DFT results

| Formula | Symmetry | Case | Functional | Computed band gap [eV] | experiment |
|---|---|---|---|---|---|
| AlGaScN$_3$(11-20) slab | P3m1, No. 156 | 8.1-Å-thick slab | DFT-PBEsol | 1.8 | - |
| Ag$_3$Pd(11-20) slab | P-6m2, No. 187 | 7.0-Å-thick slab | DFT-PBEsol | 0.0 | - |
| hexagonal-diamond Ge(10-10) slab | - | hydrogen-terminated film, 10.4 Å thick | DFT-PBE | 0.8 | - |
| InCu$_2$La | - | (110)-oriented film, t ≈ 7 Å, outermost In atoms replaced with Pd | revPBE | 0.0 | - |
| SnZnCdO$_4$ | Pmc2$_1$, No. 26 | - | HSEsol | 1.9 | - |
| TaSSe | P6$_3$mc, No. 186 | freestanding sheet, 4L | PBE+D3(BJ) | 0.0 | bulk TaSSe (1T, P-3m1): band gap 0 eV (a metal, no gap) |
| alpha-SnSe | - | freestanding sheet, 2L | HSE06@PBE | 1.3 | SnSe (alpha phase monolayer, staggered black-phosphorus type, Pnma): band gap 2.12 eV (monolayer, film, 4.2 K, scanning tunneling spectroscopy) |
| ordered GeSe$_{0.5}$Te$_{0.5}$(010) slab | Cm, No. 8 | 4.0-Å-thick slab | GLLB-SC | 1.7 | - |